bcc Cr(110) by BEEF-vdW, on RPBE's structures => adsorption energy of H by BEEF-vdW -0.72 eV, adsorption energy of N by BEEF-vdW -1.61 eV, adsorption energy of H less that of N by BEEF-vdW 0.89 eV
CaYCuSe$_3$ (#63) by r2SCAN => volume 23 Å³ per atom
CuGaTe2 (P-4m2) by r2SCAN => density 5.90 g/cm³, energy above competing phases 8 meV/atom, cohesive energy 3.16 eV/atom [observed: CuGaTe2 (I-42d): cohesive energy 3.239 eV per atom (heat of atomization); CuGaTe2 (chalcopyrite, I-42d): density 5.95 g/cm³ (298 K)]
double perovskite Ba$_2$CaMoO$_6$ by r2SCAN => volume 15 Å³ per atom [observed: volume 14.71 Å³/atom (diffraction)]
Lu$_{16}$Bi$_{15}$IrO$_{48}$ (#146) by r2SCAN => density 9.55 g/cm³, energy above competing phases 65 meV/atom, cohesive energy 5.58 eV/atom
AuAl31O48 (R3) by PBE0 => density 4.35 g/cm³, energy above competing phases 41 meV/atom
Zn6VO4(PO4)3 (P1) by PBE0 => volume 14 Å³ per atom
Ba2InSbTe5 (Pnma) by r2SCAN => bulk modulus 30 GPa